ThNi5 (P6/mmm), +0.75% biaxial strain in the (0001) plane by PBEsol → theoretical band gap 0.00 eV; vs experiment: unstrained ThNi5 (Haucke compound, P6/mmm): band gap = 0 eV (a metal, no gap)
tetragonal SrSc2PbO6 (P4/mmm, No. 123) by PBEsol → density 5.837 g/cm^3, avg. NN distance rNN 2.208 Å, lattice parameter a 4.086 Å, c lattice constant 8.193 Å, average distance from the Pb site to its 12 nearest neighbors 2.932 Å
monoclinic Y2Sc2AlIn3N8 (P2, No. 3), +0.75% strain applied along the [001] axis by CHGNet 0.3.0 (machine-learned potential) → volume 12.8 Å³ per atom
orthorhombic RbMnZrF7 (Cmcm, No. 63) by PBE+U → largest atomic spin magnetic moment 4.690 Bohr magnetons
GaTe, sheet by PBE → electron affinity χ 3.75 eV
monoclinic CoAg4Al7 (P2/m, No. 10), at 4 GPa by WC → theoretical band gap 0.00 eV
orthorhombic HfWCo (Fmmm, No. 69) by CHGNet 0.3.0 (machine-learned potential) → volume 15.6 Å³ per atom
scandium aluminate perovskite (Pnma, No. 62), ε = +3% along [001], all other strain components zero by PBEsol → longitudinal stress in uniaxial tension (+) or compression (−) 11.14 GPa
Cs2PbSnCl6 (P4/mmm) by PBE → theoretical band gap 1.46 eV
tetragonal Ba2CeCrS6 (P4/mmm, No. 123) by PBEsol → spin polarization around the Fermi energy 48.71 %, largest atomic spin magnetic moment 2.537 Bohr magnetons
alpha-quartz silica, +1.5% strain applied along the [0001] axis by PBE → theoretical minimum direct band gap 6.041 eV; vs experiment: unstrained SiO2 (P42/mnm): optical gap = 8.75 eV (single crystal, 290 K, optical absorption threshold)
B2 ScAg (Pm-3m) by CHGNet 0.3.0 (machine-learned potential) (remark: without LO-TO splitting) → top zone-centre optical mode 103 cm^-1
LiZrNbAg (Pmm2), +1% biaxial strain in the (100) plane by PBE → volume 18.5 Å³ per atom
orthorhombic Cu3Ag3Sn2 (Pmm2, No. 25) by PBEsol → distance from Ag to its farthest first-shell neighbor 3.012 Å
zinc-blende gallium nitride by r²SCAN (remark: without LO-TO splitting) → top zone-centre optical mode 544 cm^-1; vs experiment: highest zone-centre phonon = 552 cm⁻¹
tetragonal Fe6PtNi (P4/mmm, No. 123), (001) plane strained biaxially by -2% by PBEsol → volume 11.8 Å³ per atom
tetragonal Sr2TiSnO6 (I4/m, No. 87), (001) plane strained biaxially by +2.4% by PBE → electron band mass 0.59 m0
δ-tungsten mononitride by PBEsol → lowest zone-center optical phonon frequency (negative if imaginary) 473.0 cm^-1
Ge3Si (P3m1), -2.25% biaxial strain in the (0001) plane by r²SCAN → volume 21.3 Å³ per atom
rhombohedral GeBi2Te4 (R-3m, No. 166), (0001) plane strained biaxially by -3% by r2SCAN+rVV10 → lowest zone-center optical phonon frequency (negative if imaginary) 30.09 cm^-1
trigonal BeZn3S4 (P3m1, No. 156) by PBE → theoretical minimum direct band gap 2.684 eV
antiperovskite Ca3SnO (Pm-3m, No. 221), [001]–[110] shear strain: +4.5% by HSE06 → theoretical minimum direct band gap 0.218 eV
trigonal MgAl2SiO6 (P-3m1, No. 164), (0001) plane strained biaxially by -3% by PBE+D3(BJ) → lattice strain Δd/d0 of the (0001) planes 1.906 %
In4PSb3 (Amm2) by PET-OMat-S (machine-learned potential) → volume 33.9 Å³ per atom
AlGaAs2 (P-4m2), on the lattice of AlGaP2 by HSE06@PBE → theoretical band gap 1.92 eV
PbFCl-type SrFBr by PBEsol → static dielectric constant 9.0
rhombohedral GaAlNAs (R3m, No. 160), in the GaAlNP lattice by PBEsol → electronic density of states near the Fermi level (within about 0.2 eV) 0.202 states/eV per atom
hexagonal MgHfHg6 (P-6m2, No. 187), -1.5% strain applied along the [0001] axis by PBE → electronic density of states near the Fermi level (within about 0.2 eV) 0.499 states/eV per atom, E(ε) − E(0) 0.597 meV atom⁻¹, longitudinal stress in uniaxial tension (+) or compression (−) -0.628 GPa
trigonal Nb5MoC3B3 (P3m1, No. 156) by LAK → electronic density of states near the Fermi level (within about 0.4 eV) 0.414 states/eV per atom
tetragonal BaMgMoWO8 (I-4, No. 82) by PET-OMAD-S (machine-learned potential) → volume 13.7 Å³ per atom
trigonal tellurium by PET-OMAD-S+D3(BJ) (machine-learned potential) (remark: doubtful) → volume 29.7 Å³ per atom; vs experiment: volume = 33.77 Å³/atom (diffraction)
monoclinic IrPtGeSi (Pm, No. 6), (001) plane strained biaxially by -3% by LAK → electronic density of states near the Fermi level (within about 0.2 eV) 0.137 states/eV per atom